Task: estimate the GGA-PBE result for molybdenum chromium silicide (MoCr₂Si₆) (C222) (+0.5% biaxial strain parallel to (001)).
Answer: lattice constant a 4.527 Å, lattice constant b 7.794 Å, lattice constant c 6.423 Å, density 5.399 g/cm³, mean distance to the nearest neighbour 2.480 Å and shortest distance from Mo to its first shell of neighbours 2.553 Å

Task: estimate the GW (G0W0 from PBE) result for SnGeO4 (Cmmm).
Answer: calculated smallest direct gap 2.181 eV

Q: What does r²SCAN give for the Co-Pd-Fe compound CoPd₂Fe (P4/mmm)?
A: The magnetic moment is 1.49 μB/atom.

Q: What does CHGNet 0.3.0 (machine-learned potential) give for wurtzite AlP (P63mc)?
A: The bulk modulus is 82 GPa.
In the lab, AlP (F-43m) shows a bulk modulus of 95 GPa.

Task: estimate the GGA-PBEsol result for the Re-Mn-Pt-Ga compound ReMnPt₄Ga₂ (R-3m).
Answer: lattice constant a 4.314 Å, lattice constant c 21.93 Å, density 16.37 g/cm³, mean distance to the nearest neighbour 2.586 Å, shortest distance from Ga to its first shell of neighbours 2.554 Å and longest distance from Ga to its first shell of neighbours 3.169 Å

Task: estimate the GGA-PBE result for cotunnite HfO₂ (at p = 1.5 GPa).
Answer: lowest optical phonon at the zone centre (negative if imaginary) 79.52 cm⁻¹, mean electronic relative permittivity 5.655 and long-wavelength refractive index (mean over directions) 2.378
In the lab, HfO2 (phase not stated) at ambient pressure shows an electronic permittivity of 4 (refractive index squared) and a refractive index of 1.95 (infrared).

Task: estimate the GGA-PBE result for CdGeN₂ (P2₁/c).
Answer: mean distance from the Cd site to its 4 nearest neighbours 2.270 Å

Task: estimate the PET-OMAD-S (machine-learned potential) result for the Zr-Al-Cd compound Zr₄AlCd (P-6m2).
Answer: volume 20.7 Å³/atom

Q: What does GGA-PBE give for bismuth antimonide (BiSb) (P6₃/mmc) (remark: doubtful)?
A: The density of states within about 0.2 eV of the Fermi level is 0.435 states/eV per atom.

Task: estimate the GGA-PBE result for cesium cobalt sulfide (Cs₂CoS₂) (Ibam).
Answer: magnetic moment 0.60 μB/atom

Q: What does MACE-MPA-0 (machine-learned potential) give for CaIn2Si2 (P4mm) (+1% biaxial strain in the (001) plane)?
A: The volume is 28.5 Å³/atom.

Q: What does HSE06@PBE give for sodium cadmium tin oxide (Na₂CdSnO₄) (I-4m2) (at p = 3 GPa)?
A: The calculated band gap is 2.37 eV.

Task: estimate the WC result for tungsten oxide (WO₃) (Pm-3m).
Answer: bulk modulus 245 GPa
As measured, WO3 (P21/c) has a bulk modulus of 27 GPa.

Q: What does GW (G0W0 from PBEsol) give for baddeleyite (ZrO₂)?
A: The calculated band gap is 5.21 eV.
When ZrO2 (P21/c) is measured, the band gap is 5.3 eV.

Task: estimate the GGA-PBE result for TiSi₃Ge₄ (P-43m).
Answer: electron effective mass 0.45 m_e

Task: estimate the GGA-PBEsol result for titanium ruthenium nickel silicide (TiRuNi₂Si₈) (Cmmm) (at p = 16 GPa).
Answer: density of states within about 0.4 eV of the Fermi level 0.280 states/eV per atom

Task: estimate the r²SCAN result for Si₂GeSn (P-4m2) (-1% biaxial strain parallel to (110)).
Answer: lowest optical phonon at the zone centre (negative if imaginary) 84.75 cm⁻¹

Task: estimate the PBE+rVV10L result for LuCuSn (P63mc) (+0.8% biaxial strain in the (10-10) plane).
Answer: density of states within about 0.2 eV of the Fermi level 0.153 states/eV per atom

Q: What does GGA-PBEsol give for indium niobium oxide (InNbO₄) (Cmmm) (+2% biaxial strain parallel to (001))?
A: The longest distance from Nb to its first shell of neighbours is 2.010 Å and the strain normal to the (001) plane is -1.121 %.

Task: estimate the MACE-MPA-0 (machine-learned potential) result for Al₃Ga₃NAs₅ (Pmm2) (remark: without LO-TO splitting).
Answer: highest zone-center phonon 385 cm-1

Task: estimate the MACE-MPA-0 (machine-learned potential) result for Ga3NPAs (Cm).
Answer: lowest optical phonon at the zone centre (negative if imaginary) 63.55 cm⁻¹

Q: What does PET-OMat-S (machine-learned potential) give for the Ni-In-Ga-Al compound Ni₄InGaAl₂ (Pmmm)?
A: The lowest optical phonon at the zone centre (negative if imaginary) is 87.06 cm⁻¹.

Q: What does SevenNet-0 (machine-learned potential) give for Nb4BCP2 (P-3m1)?
A: The volume is 14.2 Å³/atom.

Task: estimate the GGA-PBEsol result for orthorhombic tridymite (SiO₂) (C222₁) (uniaxial strain ∥ [010]: +4.5%, transverse dimensions constant).
Answer: electron effective mass 0.56 m_e
When SiO2 (amorphous) is measured, the electron mass is 0.5 m_e (film, tunnelling effective mass, thermally grown thin oxide, Fowler-Nordheim tunnelling).